DFT results

CaMgFeH6 (F-43m, No. 216), (110) in-plane biaxial strain of +1.5% by PBE (remark: without LO-TO splitting) => maximum zone-center phonon frequency (no LO-TO splitting) 1804 1/cm
KMgScN2 (P-4m2), +2.4% uniaxial strain along [001] by r2SCAN (remark: without LO-TO splitting) => maximum zone-center phonon frequency (no LO-TO splitting) 503 1/cm
Ba2SrSn3O9 (P-3m1, No. 164) by MACE-MPA-0 (machine-learned potential) (remark: without LO-TO splitting) => maximum zone-center phonon frequency (no LO-TO splitting) 710 1/cm
MoSiC2 (R3m, No. 160) by PBEsol (remark: without LO-TO splitting) => maximum zone-center phonon frequency (no LO-TO splitting) 778 1/cm
Ni2InSb (Immm, No. 71), at a pressure of 6 GPa by PBE (remark: without LO-TO splitting) => maximum zone-center phonon frequency (no LO-TO splitting) 159 1/cm
Be2RuPt (P4/mmm, No. 123), shear strain of +3.6% between the [100] and [001] directions by PBEsol (remark: without LO-TO splitting) => maximum zone-center phonon frequency (no LO-TO splitting) 520 1/cm
NiAs-type CrSb (P63/mmc, No. 194), at a pressure of 15 GPa by MACE-MPA-0 (machine-learned potential) (remark: without LO-TO splitting) => maximum zone-center phonon frequency (no LO-TO splitting) 279 1/cm
NbGe2 (I4/mmm, No. 139) by PET-OMAD-S (machine-learned potential) (remark: without LO-TO splitting) => maximum zone-center phonon frequency (no LO-TO splitting) 203 1/cm
Pb3ZnO4 (P4/mmm, No. 123) by r²SCAN+rVV10 (remark: without LO-TO splitting) => maximum zone-center phonon frequency (no LO-TO splitting) 580 1/cm
LaCo3Si2 (P6/mmm, No. 191) by SevenNet-l3i5 (machine-learned potential) (remark: without LO-TO splitting) => maximum zone-center phonon frequency (no LO-TO splitting) 376 1/cm
Cu2O (Pn-3m, No. 224), shear strain of +6.75% between the [001] and [110] directions by PET-OMat-S (machine-learned potential) (remark: without LO-TO splitting) => maximum zone-center phonon frequency (no LO-TO splitting) 638 1/cm [measured: unstrained Cu2O (Pn-3m): highest zone-centre phonon 79 meV (Γ4- (Γ15-) mode)]
AlN by PET-OMat-S+D3(BJ) (machine-learned potential) (remark: without LO-TO splitting) => maximum zone-center phonon frequency (no LO-TO splitting) 722 1/cm [measured: AlN (F-43m): highest zone-centre phonon 646 cm⁻¹ (film, infrared spectroscopic ellipsometry)]
LiInC12 (P6/mmm, No. 191) by PET-MAD-S 1.6 (machine-learned potential) (remark: without LO-TO splitting) => maximum zone-center phonon frequency (no LO-TO splitting) 1262 1/cm
wurtzite InP (P63mc, No. 186), at a pressure of 0.5 GPa by PET-MAD-S 1.6 (machine-learned potential) (remark: without LO-TO splitting) => maximum zone-center phonon frequency (no LO-TO splitting) 326 1/cm [measured: InP (zincblende, F-43m) at ambient pressure: highest zone-centre phonon 308.2 cm⁻¹ (4.2 K, quoted from earlier work)]
wurtzite CdTe (P63mc), +1% biaxial strain in the (0001) plane by LDA (remark: without LO-TO splitting) => maximum zone-center phonon frequency (no LO-TO splitting) 150 1/cm [measured: unstrained CdTe (F-43m): highest zone-centre phonon 141 cm⁻¹ (Raman scattering)]
InAlP2 (P-4m2), +1.6% biaxial strain in the (001) plane, other dimensions held by PBE (remark: without LO-TO splitting) => maximum zone-center phonon frequency (no LO-TO splitting) 380 1/cm